TaWO6H [Cm] was studied in r²SCAN+rVV10, where its E_f equals -2.4 eV/atom.
SnSiP [P-3m1] (wavelength: 633, thickness: 10) was studied in DFT (r2SCAN), where its chroma C* equals 2, its solar absorptance α_s (flat surface) equals 37 %, its luminous transmittance in daylight (10 nm film) equals 22 %, its hyperbolic bandwidth equals 0.10 eV and its reflectance difference between polarizations at 633 nm equals 13 points.
Within DFT (r2SCAN), Li2WO4·H2O [P1] is found to have an E_f of -2.0 eV/atom.
Ga3Rh [Cmcm] was studied in r²SCAN+D4, where its volume equals 15 A^3/atom. When Ga3Rh (Cmc21) is measured, the volume is 15.56 Å³/atom (diffraction).
HgAgSI [Pna2_1] was studied in r²SCAN+rVV10, where its electron effective mass m* equals 0.31 m_0.
Within DFT (r2SCAN), Pr2ScRhO6 [P21/c] is found to have a static ε_r of 19.
Within hybrid DFT (HSE06), LaRbO2 [R-3m] is found to have a magnetization M of 0.0 Bohr magnetons per atom.
Rb3Ag3Sn14Sb6 [Pm-3] (element: Rb) was studied in r²SCAN+rVV10, harmonic, where its frequency of the lowest-lying optic mode at the Brillouin-zone centre (r²SCAN, imaginary taken as negative) equals 22 cm⁻¹, its r2SCAN maximum zone-center phonon frequency without the nonanalytic correction equals 179 cm⁻¹, its softest cell-doubling zone-boundary phonon in r2SCAN (imaginary frequencies given as negative) equals 22 cm⁻¹, its phonon ω_min (r2SCAN, negative if imaginary, else 0) equals 0 cm⁻¹, its highest lattice vibrational frequency from the r2SCAN meta-GGA equals 179 cm⁻¹ and its centre of gravity of the r²SCAN vibrational density of states equals 101 cm⁻¹.